First-principles data

## NaPd3O4 in Pm-3n
r2SCAN results
lattice constant a: 5.672 Å
lab value: a = 5.648 Å (cubic NaPt3O4 type, powder, diffraction)

## Be3CS in P3m1, chlorine on the sulfur site (ClS), 25% Cl-doped, at a (0001) biaxial strain of -1.2% (ordered structure's axes)
PBE+D3(BJ) results
lattice constant a: 3.085 Å
lattice constant c: 6.694 Å
mean distance from the doped site to its 3 nearest neighbours: 2.172 Å
change in volume per atom: 12.24 %

## In3PAs2 in Imm2
PBEsol results
lattice constant a: 4.250 Å
lattice constant b: 12.75 Å
lattice constant c: 6.003 Å
density: 5.364 g/cm³
mean distance to the nearest neighbour: 2.574 Å
shortest distance between two atoms: 2.546 Å

## 21R-silicon carbide, nitrogen on the carbon site (NC) (site 4 of 7), N doping level: 14.3%
PBEsol results
lattice constant a: 3.077 Å
lattice constant c: 52.38 Å
mean distance from the doped site to its 4 nearest neighbours: 1.889 Å
change in volume per atom: -1.237 %

## MoSeTe in P63mc, Cr substituting for Mo, 25% Cr
rev-vdW-DF2 results
remark: doubtful
lattice constant a: 3.400 Å
lattice constant c: 13.41 Å
mean distance from the doped site to its 6 nearest neighbours: 2.548 Å
change in volume per atom: -1.782 %

## CoNi2Si6 in Immm
PBEsol results
lattice constant a: 3.784 Å
lattice constant b: 5.332 Å
lattice constant c: 11.35 Å
density: 5.002 g/cm³
mean distance to the nearest neighbour: 2.303 Å
shortest distance between two atoms: 2.295 Å

## iron tellurate (Fe2TeO6) in P42/mnm
PBE results
remark: not the ground state
lattice constant a: 4.675 Å
lattice constant c: 8.963 Å
density: 5.684 g/cm³
mean distance to the nearest neighbour: 1.912 Å
shortest distance between two atoms: 1.885 Å
lab value: a = 4.606, c = 9.092 Å (diffraction)

## CsAs4F13 in I-4, S substituting for F (site 2 of 4), 1 in 26
PBEsol results
lattice constant a: 10.10 Å
lattice constant c: 6.488 Å
mean distance from the doped site to its nearest neighbour: 2.254 Å
change in volume per atom: 7.521 %

## lanthanum cobaltite (LaCoO3) in R-3c
PBEsol results
lattice constant a: 5.403 Å
lattice constant c: 12.82 Å
lab value: a = 5.445, c = 13.093 Å (perovskite)

## hcp hafnium, substitutional scandium (ScHf), 1 out of 36
PBEsol results
lattice constant a: 3.157 Å
lattice constant c: 4.993 Å
mean distance from the doped site to its 12 nearest neighbours: 3.132 Å
change in volume per atom: 0.086 %

## BiSbSe2Te in R3m, arsenic on the tellurium site (AsTe), As doping level: 14.3%
PBE+D3(BJ) results
lattice constant a: 4.141 Å
lattice constant c: 28.74 Å
mean distance from the doped site to its 6 nearest neighbours: 3.001 Å
change in volume per atom: -1.493 %

## In3GaTe2Se2 in P3m1
PBE+D3(BJ) results
lattice constant a: 4.123 Å
lattice constant c: 16.66 Å

## Al7P2As5 in R3m, beryllium on the aluminum site (BeAl) (site 1 of 7), 1 out of 21
r2SCAN results
lattice constant a: 3.955 Å
lattice constant c: 67.93 Å
mean distance from the doped site to its 4 nearest neighbours: 2.284 Å
change in volume per atom: -1.127 %

## Pt2SSe2Te in Pm
PBE+D3(BJ) results
lattice constant a: 4.873 Å
lattice constant b: 3.789 Å
lattice constant c: 6.576 Å

## PbCdSeTe in R3m, As substituting for Te, under +3% of biaxial strain in the (0001) plane (on the ordered crystal's own axes), 1 in 7
PBEsol results
lattice constant a: 4.401 Å
lattice constant c: 19.86 Å
mean distance from the doped site to its 6 nearest neighbours: 2.887 Å
change in volume per atom: -1.564 %

## ordered In0.5Ga0.5Sb in Cm, cadmium on the gallium site (CdGa) (site 1 of 3), Cd doping level: 16.7%
LDA results
lattice constant a: 14.71 Å
lattice constant b: 4.405 Å
lattice constant c: 12.67 Å
mean distance from the doped site to its 4 nearest neighbours: 2.743 Å
change in volume per atom: 0.732 %

## ordered Si0.5Ge0.5 in C2/m, nitrogen on the germanium site (NGe), -1% biaxial strain in the (11-20) plane (cubic {110}), 25% N substitution
PBEsol results
lattice constant a: 6.723 Å
lattice constant b: 3.822 Å
lattice constant c: 6.716 Å

## RhPt in R-3m, nickel on the platinum site (NiPt), Ni doping level: 25%
PBEsol results
lattice constant a: 2.688 Å
lattice constant c: 13.21 Å
mean distance from the doped site to its 12 nearest neighbours: 2.691 Å
change in volume per atom: -3.474 %

## ReRu in R-3m
PBEsol results
lattice constant a: 2.706 Å
lattice constant c: 13.23 Å
density: 17.05 g/cm³
mean distance to the nearest neighbour: 2.703 Å
shortest distance between two atoms: 2.703 Å

## Al4HfZrC5 in R3m
PBE results
lattice constant a: 3.341 Å
lattice constant c: 41.06 Å

## lithium zinc nitride (LiZnN) in F-43m
PBE results
lattice constant a: 4.926 Å
lab value: a = 4.877 Å (C1_b, ordered)

## In2GaAs3 in Cm
PBEsol results
lattice constant a: 7.291 Å
lattice constant b: 12.62 Å
lattice constant c: 4.196 Å
density: 5.515 g/cm³
mean distance to the nearest neighbour: 2.521 Å
mean distance from Ga to its 4 nearest neighbours: 2.483 Å

## gallium arsenide (GaAs) in I-4m2, cadmium on the gallium site (CdGa), biaxial ε∥ = -3% on (001), doping level 1/16
PBEsol results
lattice constant a: 3.883 Å
mean distance from the doped site to its 4 nearest neighbours: 2.538 Å
change in volume per atom: 0.789 %

## SrCu2O2 in I41/amd, nitrogen on the oxygen site (NO), N doping level: 12.5%
r2SCAN results
lattice constant a: 5.472 Å
lattice constant c: 9.865 Å
mean distance from the doped site to its 2 nearest neighbours: 1.798 Å
change in volume per atom: 0.765 %